Calculated properties

When AlB2-type MgB2 (at 6 gigapascals) is calculated with PW91, the volume per atom is 9.2 Å³ per atom. In the lab, MgB2 (P6/mmm) at ambient pressure shows a volume of 9.68 Å³/atom (diffraction).
We ran PBEsol on M-YTaO4 (C2/c) and found that its volume per atom is 12.1 Å³ per atom. When YTaO4 (P2/c) is measured, the volume is 12.25 Å³/atom (diffraction).
We ran r2SCAN on cubic perovskite CsCdF3 (Pm-3m) (+2.4% uniaxial strain along [001]) and found that its volume per atom is 18.3 Å³ per atom.
We ran SevenNet-l3i5 (machine-learned potential) on Nb2O5 (Pmmn) (+2.4% isotropic strain within the (001) plane) and found that its volume per atom is 15.2 Å³ per atom. As measured, unstrained Nb2O5 (C2/c) has a volume of 11.91 Å³/atom (diffraction).
We ran CHGNet 0.3.0 (machine-learned potential) on ordered Al0.5Ga0.5B2N3 (Pm) and found that its volume per atom is 7.5 Å³ per atom.
We ran SevenNet-0 (machine-learned potential) on brookite TiO2 and found that its volume per atom is 11.1 Å³ per atom. Measurements on it find a volume of 10.72 Å³/atom (diffraction).
We ran PBEsol on Heusler MnFe2Al (uniaxial [110] strain of +1.6%) (remark: not the ground state) and found that its volume per atom is 11.1 Å³ per atom.
When PbBi2SnO6 (R3) is calculated with LDA, the volume per atom is 15.1 Å³ per atom.
We ran PET-OMat-S (machine-learned potential) on Fe2PtNi5 (P4/mmm) (uniaxial [001] strain of -0.5%) and found that its volume per atom is 11.7 Å³ per atom.
When ε-Cu3Sn (Pmmn) is calculated with PBE, the volume per atom is 14.9 Å³ per atom. Measurements on Cu3Sn (Pmmn) find a volume of 14.05 Å³/atom (diffraction).
We ran PBEsol on ordered SrHf0.5Ti0.5O3 (P4/mmm) and found that its volume per atom is 12.8 Å³ per atom.
When ordered ScIn0.5Ga0.5O3 (P-3m1) (uniaxial [11-20] strain of +3%) is calculated with PET-MAD-S 1.6 (machine-learned potential), the volume per atom is 12.2 Å³ per atom.
When ordered Hf0.5Ti0.5O2 (C2/m) (uniaxial [010] strain of +1.5%) is calculated with PET-OMAD-S (machine-learned potential), the volume per atom is 12.7 Å³ per atom.
When Ba2ZrPbO6 (P4/mmm) is calculated with PBEsol, the volume per atom is 15.1 Å³ per atom.
We ran PBE on Li2WO4 (Fd-3m) and found that its volume per atom is 11.1 Å³ per atom. Experimentally, Li2WO4 (C2/c) has a volume of 10.36 Å³/atom (diffraction).
We ran PBE on B2 MnZn and found that its volume per atom is 13.8 Å³ per atom. In the lab, MnZn (Pm-3m) shows a volume of 14.47 Å³/atom (diffraction).
When Pd3PtGe2Si2 (Pm) (uniaxial [100] strain of +1%) is calculated with SevenNet-0 (machine-learned potential), the volume per atom is 15.9 Å³ per atom.
When Ru11Rh (Amm2) (+2.4% isotropic strain within the (010) plane) is calculated with PET-OMat-S (machine-learned potential), the volume per atom is 14.3 Å³ per atom.
We ran MACE-MPA-0 (machine-learned potential) on ordered Hf0.5Zr0.5SiO4 (P-4m2) and found that its volume per atom is 11.6 Å³ per atom.
We ran PBE on LiGaO2 (I41/amd) and found that its volume per atom is 9.0 Å³ per atom. As measured, LiGaO2 (Pna21) has a volume of 10.75 Å³/atom (diffraction).
We ran PET-OMat-S (machine-learned potential) on HfGe3O8 (P-4m2) (at 12 gigapascals) and found that its volume per atom is 11.0 Å³ per atom.
We ran PBE+U on MgCoBO4 (Ccc2) and found that its volume per atom is 11.7 Å³ per atom.
We ran r²SCAN+D3(BJ) on Te (Pm-3m) and found that its volume per atom is 31.6 Å³ per atom. Experimentally, Te (P3121) has a volume of 34.00 Å³/atom (diffraction).
We ran PBE on LuSi2NbO8 (I-4m2) (-1.5% biaxial strain in the (001) plane) and found that its volume per atom is 10.9 Å³ per atom.
When CuCo2O2S2 (Imma) (uniaxial [001] strain of -0.5%) is calculated with PBEsol, the volume per atom is 11.5 Å³ per atom.
When MnP-type NiSi is calculated with PET-OMat-S (machine-learned potential), the volume per atom is 12.1 Å³ per atom. Experiment gives it a volume of 12.09 Å³/atom (diffraction).
We ran PBEsol on ordered SrZr0.5Ti0.5O3 (Fm-3m) (+1% isotropic strain within the (111) plane) and found that its volume per atom is 13.0 Å³ per atom.
We ran SevenNet-0 (machine-learned potential) on ordered Mg0.2Zn0.8O (I-4m2) (-1.5% isotropic strain within the (100) plane) and found that its volume per atom is 12.2 Å³ per atom.
When Mn2Ag4GaPb (R-3m) is calculated with PET-OMat-S (machine-learned potential), the volume per atom is 18.4 Å³ per atom.
When NbMoRu2 (P4/mmm) (+1.5% biaxial strain in the (100) plane) is calculated with PBEsol, the volume per atom is 15.2 Å³ per atom.
We ran LDA on B20 CoSi (P213) and found that its volume per atom is 10.3 Å³ per atom.
When L10 FePd (P4/mmm) is calculated with MACE-MPA-0 (machine-learned potential), the volume per atom is 14.0 Å³ per atom.